DFT results

PBEsol predicts that BaCa2Sb2 (space group Cmc21) has a cell volume per atom of 35 Å³/atom.
PBEsol predicts that Lu₂MnS₄ thiospinel (uniaxially strained by +1% along [110]) has a cell volume per atom of 22 Å³/atom. Experimentally, unstrained Lu2MnS4 (Fd-3m) has a volume of 23.26 Å³/atom (diffraction).